Simulation summary

Calculations on substitutional P on the C site (site 5 of 5) in Hf5Nb3C8 in P4/mmm (P doping level: 12.5%) with DFT-r2SCAN yield an electronic density of states near the Fermi level (within about 0.4 eV) of 0.256 states/eV per atom.
With DFT-HSE06, we obtain for the (100) facet of In3PAs2 in Imm2 (slab thickness = 8.5 Å) a computed energy band gap of 1.7 eV. In experiments on bulk In3PAs2 (alloy, F-43m), the band gap is 0.7 eV (0 K, transmission edge and photoluminescence).
Calculations on a neutral Pb vacancy in galena (PbS) in Fm-3m (32-atom cell, Pb-rich) with DFT-PBE (remark: doubtful) yield a formation enthalpy of 2.5 eV.
Calculations on the (100) facet of ordered Sc0.6In0.4N in C2/m (slab thickness = 18.6 Å) with PET-MAD-S 1.6 (machine-learned potential) yield a γ_surf of 3.1 J/m2.